DFT results

In₄BAsSb₄ in R3m, no. 160
functional: DFT-PBE
computed energy band gap: 0.0 eV

Ni₆PtFe in P4/mmm, no. 123
functional: DFT-PBE
computed energy band gap: 0.0 eV

NiCu2Zn in P4/mmm
functional: MS2
computed energy band gap: 0.0 eV

InGaTe2, sheet
functional: PBE+D3
computed energy band gap: 1.4 eV

ordered SnS₁.₂₅Se₀.₇₅ in P3m1, no. 156, (0001)-plane biaxial strain: -3%
functional: B3LYP
computed energy band gap: 1.1 eV
measured: unstrained SnS1.25Se0.75 (alloy, P-3m1): optical gap = 1.71 eV (300 K, piezoreflectance)

CdLiPO₄ in I-4, no. 82, (110)-plane biaxial strain: -1.6%
functional: HSE06@PBE
computed energy band gap: 4.8 eV

Y3ScIn4Al4N12 in P3m1
functional: DFT-HSE06
computed energy band gap: 2.7 eV

In₂HgSe₄ in I-4, no. 82
functional: AM05+U
computed energy band gap: 0.6 eV
measured: band gap = 1.45 eV

MgS in P6₃mc, no. 186, (11-20)-plane biaxial strain: -0.75%
functional: DFT-PBEsol
computed energy band gap: 3.3 eV

ordered Ge₀.₂₅Si₀.₇₅ in R3m, no. 160, (0001)-plane biaxial strain: +2.4%, cell clamped out of plane
functional: DFT-PBEsol
computed energy band gap: 0.4 eV

HgMg₅Se₅Te in P3m1, no. 156
functional: DFT-PBEsol
computed energy band gap: 0.5 eV

NbTaO₅ in P1, no. 1, ordered, space group P1, 67% unlike pairs
functional: HSE06@PBE
remark: doubtful: the cells may differ in a second way, such as a distortion that only some of them made, so their differences needn't come from the stated change
computed energy band gap: 4.0 eV

ordered RuGe₀.₅Si₀.₅ in P2₁, no. 4, -1.6% [010] uniaxial strain
functional: GW (G₀W₀@PBE)
remark: doubtful: the step to a band edge, which was taken from another method's bands, may not hold here
computed energy band gap: 0.3 eV
measured: unstrained RuGe0.5Si0.5 (alloy, P213): band gap = 0.2 eV (electrical transport)

VSnN₂ in R-3m, no. 166
functional: DFT-PBEsol
computed energy band gap: 0.0 eV

Cd2Zn3SeTe4 in R3m, at 1.5 GPa
functional: B3LYP
computed energy band gap: 1.7 eV

rutile ZnF₂, -1.5% [001] uniaxial strain
functional: GW (G₀W₀@PBE)
computed energy band gap: 6.9 eV
measured: unstrained ZnF2 (P42/mnm): band gap = 7.0 eV

AgLiO in F-43m, no. 216
functional: PBE+D3(BJ)
computed energy band gap: 0.0 eV

InSbNi2O6 in R3, +2% biaxial strain in the (0001) plane
functional: HSEsol
computed energy band gap: 2.4 eV

HfSiC2 in P63mc
functional: HSE06@PBE
computed energy band gap: 1.7 eV

WS₂ in P6₃/mmc, no. 194, at the lattice parameters of WSe₂
functional: optB88-vdW
computed energy band gap: 0.5 eV
measured: unstrained WS2 (layer-type, P63/mmc): band gap = 1.35 eV

AlAsO₄ in P3₁21, no. 152
functional: DFT-r2SCAN
computed energy band gap: 4.4 eV

AgInP₂O₆ in C2, no. 5
functional: PBE+D3(BJ)
computed energy band gap: 1.1 eV

O3-CoNaO₂ in R-3m, no. 166, +1% [1-100] uniaxial strain
functional: WC
computed energy band gap: 0.7 eV

MoS₂, sheet, -1.6% in-plane uniaxial strain perpendicular to the shortest lattice vector
functional: DFT-HSE06
computed energy band gap: 2.2 eV